DFT results

AlSnO(BO3) (Pnma)
functional: r²SCAN
calculated smallest same-k valence-to-conduction gap with SOC: 3.11 eV
experimental value: band gap = 3.69 eV (powder, UV/Vis diffuse reflectance)

BiMg2AlO6 (R3)
functional: r²SCAN
calculated smallest same-k valence-to-conduction gap with SOC: 2.23 eV